First-principles data

We ran r2SCAN on ordered In₀.₅Al₀.₅N (R3m) (biaxial ε∥ = -1.5%, (10-10) plane) and found that its cell parameter a is 3.319 Å, its c is 16.18 Å, its density is 5.557 g cm⁻³, its average nearest-neighbour interatomic distance is 1.934 Å, its shortest center-to-vertex distance in the In coordination polyhedron is 2.089 Å and its maximum distance from In to its first-shell neighbors is 2.159 Å.
When AlCo₃V₂ (P4/mmm) is calculated with PBEsol, the cell parameter a is 2.850 Å, the c is 8.572 Å, the density is 7.289 g cm⁻³, the average nearest-neighbour interatomic distance is 2.450 Å and the mean bond length at the Co site for 14-fold coordination is 2.634 Å.
We ran r2SCAN on AlV₂ (Cmcm) (biaxial ε∥ = +1%, (010) plane) and found that its cell parameter a is 4.293 Å, its lattice parameter b is 9.262 Å, its c is 4.203 Å, its density is 5.122 g cm⁻³, its average nearest-neighbour interatomic distance is 2.561 Å and its shortest center-to-vertex distance in the V coordination polyhedron is 2.543 Å.
We ran PBEsol on AgTeO (P1) (biaxial ε∥ = -1%, (001) plane) and found that its cell parameter a is 4.155 Å, its lattice parameter b is 4.556 Å, its c is 6.505 Å, its density is 7.241 g cm⁻³, its average nearest-neighbour interatomic distance is 2.184 Å and its shortest center-to-vertex distance in the O coordination polyhedron is 1.897 Å.
When Hg₃PI₃ (Pm) is calculated with r2SCAN, the cell parameter a is 7.469 Å, the lattice parameter b is 4.539 Å, the c is 7.510 Å, the density is 6.618 g cm⁻³, the average nearest-neighbour interatomic distance is 2.638 Å and the β (conventional cell) is 92.72 °.
When hexagonal CrSi₂ is calculated with PBEsol, the cell parameter a is 4.367 Å, the c is 6.316 Å, the density is 5.166 g cm⁻³ and the average nearest-neighbour interatomic distance is 2.453 Å. Measurements on CrSi2 (P6422) find a = 4.42, c = 6.35 Å (C40) and a density of 4910 kg/m³ (C40).
We ran r2SCAN+D3(BJ) on 3R-NbSe₂ (-1% uniaxial strain parallel to [11-20]) and found that its cell parameter a is 3.458 Å, its c is 19.18 Å, its density is 6.333 g cm⁻³, its average nearest-neighbour interatomic distance is 2.592 Å, its shortest center-to-vertex distance in the Se coordination polyhedron is 2.590 Å and its maximum distance from Se to its first-shell neighbors is 2.603 Å. Experiment gives unstrained NbSe2 (3R, R3m) a = 3.45, c = 18.88 Å (phase reported at Nb excess x about 0.11). Experiment gives unstrained NbSe2 (P63/mmc) a density of 6.3 g/cm³.
When IO₂F (Cc) is calculated with rVV10, the cell parameter a is 8.478 Å, the lattice parameter b is 5.495 Å, the c is 5.810 Å, the density is 4.644 g cm⁻³, the average nearest-neighbour interatomic distance is 1.886 Å and the β (conventional cell) is 109.9 °.
We ran r2SCAN on BaSiP₂O₈ (C2/m) (-2% uniaxial strain parallel to [010]) and found that its cell parameter a is 7.992 Å, its lattice parameter b is 4.874 Å, its c is 7.695 Å, its density is 3.950 g cm⁻³, its average nearest-neighbour interatomic distance is 1.649 Å and its shortest center-to-vertex distance in the Ba coordination polyhedron is 2.781 Å.
When CaCuTeF (P4/nmm) (+0.75% biaxial strain in the (001) plane) is calculated with HSE06, the cell parameter a is 4.115 Å, the c is 9.100 Å, the density is 5.392 g cm⁻³, the average nearest-neighbour interatomic distance is 2.531 Å, the shortest center-to-vertex distance in the Te coordination polyhedron is 2.666 Å and the maximum distance from Te to its first-shell neighbors is 2.666 Å.
We ran r2SCAN on MoLa₆O₁₂ (R-3) and found that its cell parameter a is 10.29 Å, its c is 9.939 Å, its density is 6.125 g cm⁻³, its average nearest-neighbour interatomic distance is 2.189 Å, its shortest center-to-vertex distance in the Mo coordination polyhedron is 1.948 Å and its maximum distance from Mo to its first-shell neighbors is 1.948 Å.
When Ag₂Ca (C2/m) is calculated with r2SCAN, the cell parameter a is 9.386 Å, the lattice parameter b is 7.233 Å, the c is 4.688 Å, the density is 6.155 g cm⁻³, the average nearest-neighbour interatomic distance is 2.902 Å and the mean bond length at the Ca site for 16-fold coordination is 3.444 Å.
When IrCoLuGe₂ (I-4m2) (biaxial ε∥ = -0.75%, (001) plane) is calculated with r2SCAN, the cell parameter a is 3.962 Å, the c is 10.23 Å, the density is 11.82 g cm⁻³, the average nearest-neighbour interatomic distance is 2.517 Å, the shortest center-to-vertex distance in the Co coordination polyhedron is 2.381 Å and the maximum distance from Co to its first-shell neighbors is 2.381 Å.
When LaTe2 (C2/m) (+1.5% uniaxial strain along [100]) is calculated with r2SCAN, the cell parameter a is 9.285 Å, the lattice parameter b is 5.781 Å, the c is 8.506 Å, the density is 5.825 g cm⁻³, the average nearest-neighbour interatomic distance is 3.114 Å and the shortest center-to-vertex distance in the Te coordination polyhedron is 2.853 Å. In the lab, unstrained LaTe2 (Fe2As structure, P4/nmm) shows a density of 6.82 g/cm³.
We ran r2SCAN on Al₂InNP₂ (P3m1) and found that its cell parameter a is 3.758 Å, its c is 9.135 Å, its density is 3.638 g cm⁻³, its average nearest-neighbour interatomic distance is 2.166 Å, its shortest center-to-vertex distance in the P coordination polyhedron is 2.327 Å and its maximum distance from P to its first-shell neighbors is 2.541 Å.
We ran r2SCAN on gahnite (Al₂ZnO₄) and found that its cell parameter a is 8.079 Å, its density is 4.619 g cm⁻³, its average nearest-neighbour interatomic distance is 1.917 Å, its shortest center-to-vertex distance in the Zn coordination polyhedron is 1.947 Å and its maximum distance from Zn to its first-shell neighbors is 1.947 Å. In experiments on it, a = 8.1 Å (H1_1 (spinel type), diffraction) and the density is 4.55 g/cm³ (gahnite).
We ran r2SCAN on ZnSc₂O₄ (R3m) and found that its cell parameter a is 3.371 Å, its c is 26.07 Å, its density is 4.257 g cm⁻³, its average nearest-neighbour interatomic distance is 2.013 Å, its shortest center-to-vertex distance in the O coordination polyhedron is 1.946 Å and its maximum distance from O to its first-shell neighbors is 2.181 Å.
We ran r2SCAN on Al₄Zn₃Sr₂Si (P-4m2) and found that its cell parameter a is 4.307 Å, its c is 11.02 Å, its density is 4.123 g cm⁻³ and its average nearest-neighbour interatomic distance is 2.729 Å.
When hexagonal Sb₂Te (+1.6% uniaxial strain parallel to [1-100]) is calculated with r2SCAN+D3(BJ), the cell parameter a is 4.354 Å, the c is 17.64 Å, the density is 6.454 g cm⁻³, the average nearest-neighbour interatomic distance is 2.980 Å, the shortest center-to-vertex distance in the Te coordination polyhedron is 3.002 Å and the maximum distance from Te to its first-shell neighbors is 3.171 Å. When unstrained Sb2Te (P-3m1) is measured, a = 4.272, c = 17.633 Å.
When FeMn₄ (I4/m) (at 6 gigapascals) is calculated with PBEsol, the cell parameter a is 6.132 Å, the c is 2.757 Å, the density is 8.828 g cm⁻³, the average nearest-neighbour interatomic distance is 2.370 Å and the average Mn-site bond length (12 nearest neighbors) is 2.500 Å.
We ran HSE06+D3 on ordered In₀.₅Ga₀.₅S₀.₇₅Se₀.₂₅ (P3m1) (at 3 gigapascals) and found that its cell parameter a is 3.696 Å, its c is 15.55 Å, its density is 4.915 g cm⁻³, its average nearest-neighbour interatomic distance is 2.433 Å, its shortest center-to-vertex distance in the Ga coordination polyhedron is 2.351 Å and its maximum distance from Ga to its first-shell neighbors is 2.430 Å.
When NiAs-type TiSe (P6₃/mmc) (biaxial ε∥ = +2%, (11-20) plane) is calculated with r2SCAN, the cell parameter a is 3.464 Å, the c is 6.881 Å, the density is 6.004 g cm⁻³, the average nearest-neighbour interatomic distance is 2.618 Å, the shortest center-to-vertex distance in the Ti coordination polyhedron is 2.618 Å and the maximum distance from Ti to its first-shell neighbors is 2.637 Å. In the lab, unstrained TiSe (NiAs type (B8), P63/mmc) shows a = 3.56, c = 6.22 Å.
When zircon-type VScO₄ (I4₁/amd) is calculated with HSE06, the cell parameter a is 6.775 Å, the c is 6.098 Å, the density is 3.794 g cm⁻³, the average nearest-neighbour interatomic distance is 1.764 Å, the shortest center-to-vertex distance in the Sc coordination polyhedron is 2.134 Å and the maximum distance from Sc to its first-shell neighbors is 2.359 Å. In experiments on VScO4 (I41/amd), a = 6.775, c = 6.136 Å (zircon) and the density is 3600 kg/m³.
When PbB₂ZrS₃O₃ (P1) is calculated with r2SCAN, the cell parameter a is 5.598 Å, the lattice parameter b is 5.629 Å, the c is 7.017 Å, the density is 4.451 g cm⁻³ and the average nearest-neighbour interatomic distance is 1.707 Å.